Simulation summary

When chalcopyrite copper indium sulfide is calculated with PBEsol, the ΔEf is -0.52 eV atom⁻¹. When it is measured, the formation enthalpy is -222 kJ/mol (give or take 0.034, from 902 to 1,110 K, by Knudsen-cell mass spectrometry).
When LuSc2InN4 (P4/mmm) is calculated with HSE06 (remark: doubtful: it includes the strain energy of another functional's geometry), the ΔEf is -1.43 eV atom⁻¹.